Q: What does PET-MAD-S 1.6 (machine-learned potential) give for Ca1 Hf1 O6 Sr1 Zr1 (F$\bar{4}$3m, #216)?
A: The volume is 13.9 Å³ per atom.

Task: estimate the PBE+D3(BJ) result for In2 Sb2 Se3 Te3 (R3m, #160).
Answer: volume 28.1 Å³ per atom

Q: What does PBEsol give for O7 Te1 Zn4 (F$\bar{4}$3m, #216)?
A: The energy of formation is -1.28 eV per atom.

Task: estimate the r2SCAN result for Cu2ZnGeTe4 (I-4) (-0.8% biaxial strain in the (001) plane).
Answer: energy relative to the unstrained cell 0.842 meV/atom and mean in-plane stress, positive in tension -0.617 GPa

Q: What does PET-OMat-S (machine-learned potential) give for ordered Hf$_{0.5}$Zr$_{0.5}$N (P4/mmm, #123)?
A: The bulk modulus is 247 GPa.

Q: What does PET-OMAD-S (machine-learned potential) give for Mo3 Nb1 Ta3 W1 (Cmm2, #35)?
A: The volume is 16.4 Å³ per atom.

Q: What does PET-OMat-S (machine-learned potential) give for In1 Nb1 O2 Te2 (P2$_1$, #4) (uniaxial [001] strain of +2%)?
A: The energy relative to the unstrained cell is 1.064 meV/atom and the uniaxial stress, positive in tension is 0.767 GPa.

Task: estimate the r2SCAN result for La3Ag3Si2Ge (P-6).
Answer: calculated band gap 0.00 eV

Task: estimate the HSEsol result for Nb2 O10 Ta1 V1 (P1, #1).
Answer: calculated smallest direct gap 2.942 eV

Q: What does PBE+D3(BJ) give for Se1 Te1 W1 (P$\bar{3}$m1, #164) (P$\bar{3}$m1 ordered phase, 25% dissimilar pairs)?
A: The density is 9.884 g/cm³, the mean distance to the nearest neighbour is 2.601 Å, the lattice constant a is 3.382 Å and the lattice constant c is 26.49 Å.

Task: estimate the PBEsol result for Nb1 O6 Sn1 Sr2 (P4/mmm, #123) (pressure: 12 GPa).
Answer: volume 12.5 Å³ per atom

Task: estimate the PBEsol result for In1 Li1 O6 V2 (P4/mmm, #123).
Answer: energy of formation -2.04 eV per atom

Task: estimate the PBE result for BaSrTi2O6 (R3m).
Answer: volume 13.0 Å³ per atom

Q: What does PBE give for Br3 K2 (R$\bar{3}$c, #167) (pressure: 6 GPa) (remark: doubtful)?
A: The density of states within about 0.2 eV of the Fermi level is 0.557 states/eV per atom.

Q: What does WC give for C2 N1 Nb1 Ti2 (I4mm, #107) (in the unit cell of Ti$_2$VC$_2$N)?
A: The density of states within about 0.2 eV of the Fermi level is 0.314 states/eV per atom.

Task: estimate the r2SCAN result for cubic NbN.
Answer: volume 10.7 Å³ per atom
Experimentally, it has a volume of 10.50 Å³/atom (diffraction).

Q: What does PBE give for Au2 Fe2 Ho3 Sm5 (F$\bar{4}$3m, #216)?
A: The energy of formation is -0.25 eV per atom.

Task: estimate the PBE+D3(BJ) result for 1T-PtS2 (P-3m1) (on the lattice of PtSe2).
Answer: lowest optical phonon at the zone centre (negative if imaginary) 250.7 cm⁻¹

Q: What does PBE give for PtNi3Ga4 (R3) (+1% biaxial strain in the (0001) plane)?
A: The density of states within about 0.2 eV of the Fermi level is 0.333 states/eV per atom, the energy relative to the unstrained cell is 1.435 meV/atom and the mean in-plane stress, positive in tension is 1.894 GPa.

Task: estimate the CHGNet 0.3.0 (machine-learned potential) result for sinoite (Si$_2$N$_2$O) ((100)-plane biaxial strain: +2%).
Answer: volume 12.5 Å³ per atom
In the lab, unstrained Si2N2O (Cmc21) shows a volume of 11.76 Å³/atom (diffraction).

Q: What does PBEsol give for Co1 Pd1 (Pmmn, #59) ((010)-plane biaxial strain: +0.75%)?
A: The volume is 12.7 Å³ per atom.

Task: estimate the PBE result for an isolated sheet of Ga1 Te1 (in the unit cell of GaSe).
Answer: hole mass (harmonic mean over directions) 0.173 m_e

Q: What does PBE+D3(BJ) give for Nb1 S4 W1 (Cm, #8) (+2.4% biaxial strain in (100), no Poisson relaxation)?
A: The mean distance to the nearest neighbour is 2.432 Å, the shortest distance from S to its first shell of neighbours is 2.419 Å and the longest distance from S to its first shell of neighbours is 2.491 Å.

Task: estimate the LDA result for hcp Ag (P6$_3$/mmc, #194).
Answer: volume 16.1 Å³ per atom
In experiments on Ag (P63/mmc), the volume is 17.81 Å³/atom (diffraction).